DFT results

formula; symmetry; system; method; remark; result; experiment
L12 Ni₃Pt; Pm-3m; -; LDA (VWN); -; "density of states within about 0.2 eV of the Fermi level 1.726 states/eV per atom; spin polarisation near the Fermi level -58.11 %; largest spin moment on one atom 0.617 μB"; -
beta-Fe₂PO₅; I4₁/amd; -; GGA-PBEsol; -; volume 11 Å³ per atom; volume 11.08 Å³/atom (293 K, diffraction)
PdAuSn6Bi2; C2; on the lattice of NiAuSn6Bi2; GGA-PBEsol; -; "mean distance to the nearest neighbour 2.801 Å; mean distance from the Pd site to its 8 nearest neighbours 2.809 Å"; -
Mg4SeTe3; P3m1; -; GGA-PBE; -; mean electron mass 0.21 electron masses; -
w-boron nitride; P6₃mc; -; DFT-LDA; -; calculated smallest direct gap 8.317 eV; BN (hexagonal (layered), P63/mmc): smallest direct gap 6.42 eV (film, 300 K, photocurrent excitation spectroscopy)
GaB₅As₆; Pmm2; -; HSE06@PBE; -; calculated smallest direct gap 1.147 eV; -
HfTiN₂; P-6m2; -1% uniaxial strain along [1-100]; CHGNet 0.3.0 (machine-learned potential); -; "energy relative to the unstrained cell 0.504 meV/atom; uniaxial stress, positive in tension -1.636 GPa"; -
WNbCo₆; P4/mmm; -; PET-OMat-S (machine-learned potential); -; "elastic constant C44 159.5 GPa; Poisson's ratio (Hill average) 0.268; longitudinal speed of sound in a polycrystal 5.919 km/s; transverse speed of sound in a polycrystal 3.331 km/s; elastic Debye temperature 484.1 K"; -
Sn2Ge2SSe3; Pm; -; PBEsol0; -; calculated smallest direct gap 1.940 eV; -
K₂ClI; P4/mmm; on the lattice of Tl2ClI; r²SCAN; -; calculated band gap 4.9 eV; -
copper(I) sulfide (Cu₂S); Cmcm; -; SevenNet-l3i5 (machine-learned potential); -; volume 17 Å³ per atom; Cu2S (P43212): volume 15.02 Å³/atom (diffraction)
SiGe; I-4m2; -; GGA-PBEsol; -; "density 5.026 g/cm³; lattice constant a 4.959 Å; lattice constant c 2.707 Å; mean distance from the Ge site to its 6 nearest neighbours 2.616 Å"; -
HfZr3O8; P-4m2; +1.5% biaxial strain in the (001) plane; GGA-PBEsol; -; "energy relative to the unstrained cell 8.455 meV/atom; mean in-plane stress, positive in tension 8.262 GPa"; -
HfZrO4; Pc; +2% biaxial strain in the (010) plane; GGA-PBEsol; -; volume 11 Å³ per atom; -
LaIn₂Sn; P4/mmm; on the lattice of LaSnPb2; r²SCAN; -; "shear modulus (Hill average) 18.59 GPa; Young's modulus (Hill average) 48.13 GPa; elastic constant C11 61.34 GPa; elastic constant C12 28.20 GPa; elastic constant C13 27.12 GPa; elastic constant C33 63.92 GPa"; -
Mg₃Zn₂O₅; R-3m; -; LAK; -; mean electron mass 0.35 electron masses; -
Ag₂FBr; P4/nmm; -; PBE+D3; without LO-TO splitting; top optical phonon 341 cm⁻¹; -
Cu₂WO₄; Fd-3m; -; GGA-PBEsol; -; energy of formation -1.2 eV per atom; -
PdPtSi₂; P2₁/m; -0.5% uniaxial strain along [010]; GGA-PBEsol; doubtful: the k-mesh, or the interpolation on it, may be too coarse; density of states within about 0.2 eV of the Fermi level 0.239 states/eV per atom; -
SrCaRu₂O₆; I-42m; -; GGA-PBE; -; volume 12 Å³ per atom; -
W₃ReSSe₇; P3m1; -; PBE+D3(BJ); -; energy of formation -0.5 eV per atom; -
WMoN₂; Pmm2; +1% uniaxial strain along [100]; GGA-PBEsol; -; volume 10 Å³ per atom; -
Mg₄S₂SeTe; Imma; Imma order with 46% unlike pairs; PET-OMat-S (machine-learned potential); -; energy of formation -1.2 eV per atom; -
KAlRu2O6; Imm2; -0.5% biaxial strain in the (001) plane; GGA-PBEsol; -; volume 11 Å³ per atom; -
CaCu5-type LaCo₅; -; -1.5% uniaxial strain along [1-100], other dimensions held; GGA-PBEsol; -; "density of states within about 0.2 eV of the Fermi level 1.553 states/eV per atom; spin polarisation near the Fermi level -78.69 %; largest spin moment on one atom 1.433 μB; energy relative to the unstrained cell 1.826 meV/atom; uniaxial stress, positive in tension -2.884 GPa"; unstrained LaCo5 (P6/mmm): ordered moment 1.76 μB (for Co, 293 K, time-of-flight neutron powder diffraction)
YSc2GaN4; R-3m; -; DFT-LDA; doubtful: it includes the strain energy of another functional's geometry; energy of formation -1.7 eV per atom; -
rock-salt silicon carbide; -; -; GFN1-xTB (tight binding); -; calculated smallest direct gap 6.025 eV; SiC (3C, F-43m): smallest direct gap 5.8 eV (X5v-X1c critical point transition, assigned with band calculation, reflectivity)
In₂GaAlO₆; P-6m2; -; MACE-MPA-0 (machine-learned potential); -; bulk modulus 168 GPa; -
chromium monosilicide (CrSi); Pm-3m; -; GGA-PBE; -; "density of states within about 0.2 eV of the Fermi level 1.103 states/eV per atom; mean Fermi velocity 3.217 10⁵ m/s; spin polarisation near the Fermi level -20.27 %; largest spin moment on one atom 1.182 μB; energy relative to the P213 structure 243.1 meV/atom"; -
FeNiGe₂; Pmc2₁; -1.5% biaxial strain in the (001) plane; GGA-PBEsol; -; "density of states within about 0.2 eV of the Fermi level 0.748 states/eV per atom; spin polarisation near the Fermi level -55.31 %; largest spin moment on one atom 1.385 μB"; -
MoRu₂Al; Fm-3m; -; GGA-PBE; without LO-TO splitting; top optical phonon 307 cm⁻¹; -
cubic cesium lead bromide; Pm-3m; -; GGA-PBEsol; -; energy of formation -1.4 eV per atom; -